First-principles data

monoclinic MoTaC2 [C2/m, No. 12]; DFT (r2SCAN); average volume per atom 10.8 A^3/atom
monoclinic Cd4S2SeTe [Cm, No. 8], -3% biaxial strain parallel to (001); MS2; average volume per atom 27.6 A^3/atom
monoclinic TiHfPbCaO6 [Pm, No. 6], 12 GPa; DFT (r2SCAN) (remark: doubtful: the cells may differ in a second way, such as a distortion that only some of them made, so their differences needn't come from the stated change); average volume per atom 12.1 A^3/atom
orthorhombic TiZrCaSrO6 [Pmm2, No. 25]; MACE-MPA-0 (machine-learned potential); average volume per atom 13.9 A^3/atom
Ga3AlP3Sb [Amm2]; DFT (PBE); average volume per atom 23.1 A^3/atom
monoclinic Ge3Si5 [Pm, No. 6]; SevenNet-l3i5 (machine-learned potential); average volume per atom 21.5 A^3/atom
rhombohedral ZnMg3O4 [R-3m, No. 166], uniaxial strain ε = +1% along [0001]; DFT (PBEsol); average volume per atom 9.6 A^3/atom
Sc3InAlN5 [R3m]; DFT (PBEsol); average volume per atom 10.9 A^3/atom
monoclinic ThCN [C2/m, No. 12], +2% biaxial strain parallel to (100); DFT (PBEsol); average volume per atom 16.9 A^3/atom
trigonal Cd2PbSSe2 [P-3m1, No. 164], +3.6% biaxial strain parallel to (0001); PET-MAD-S 1.6 (machine-learned potential); average volume per atom 24.9 A^3/atom
WMo [Cmmm]; DFT (r2SCAN); average volume per atom 15.7 A^3/atom
rhombohedral Sn2GeSi [R3m, No. 160], uniaxial strain ε = +1.2% along [11-20]; GFN1-xTB (tight binding); average volume per atom 27.8 A^3/atom
rhombohedral NbSi4C5 [R3m, No. 160]; PET-OMat-S (machine-learned potential); average volume per atom 11.3 A^3/atom
CaB6 [Pm-3m]; rVV10; average volume per atom 10.1 A^3/atom; vs measured: volume 10.21 Å³/atom (diffraction)
HfTiO2S2 [Cmmm], at 8 GPa; PBE+U; average volume per atom 15.1 A^3/atom
monoclinic Ga3YSc2N6 [Pm, No. 6]; MACE-MPA-0 (machine-learned potential); average volume per atom 11.3 A^3/atom
monoclinic IrPdSi2 [P2_1/m, No. 11]; MACE-MPA-0 (machine-learned potential); average volume per atom 14.7 A^3/atom
Ti3MoAl8 [Imm2]; DFT (PBEsol); average volume per atom 15.4 A^3/atom
CuTe [Fm-3m]; SevenNet-l3i5 (machine-learned potential); average volume per atom 20.6 A^3/atom; vs measured: CuTe (Pmmn): volume 21.37 Å³/atom (diffraction)
rhombohedral AlGa6P3As4 [R3m, No. 160], uniaxial strain ε = -1.5% along [11-20]; DFT (PBEsol); average volume per atom 21.4 A^3/atom
orthorhombic Al3Ni3Zr2Y [Imm2, No. 44], +2.4% biaxial strain parallel to (001); DFT (PBE); average volume per atom 17.2 A^3/atom
alpha-HgI2 [P4_2/nmc, No. 137], -2.4% biaxial strain parallel to (001); vdW-DF-cx (remark: doubtful: it relaxed to a cell whose proportions differ from the given one's by over 8%); average volume per atom 37.0 A^3/atom; vs measured: unstrained HgI2 (P42/nmc): volume 39.46 Å³/atom (diffraction)
stannite-type SnCdCu2S4; DFT (PBE); average volume per atom 22.2 A^3/atom
monoclinic ZnCo2O3 [C2/m, No. 12], magnetic moments reversed on every other (010) plane; vdW-DF-cx; average volume per atom 9.4 A^3/atom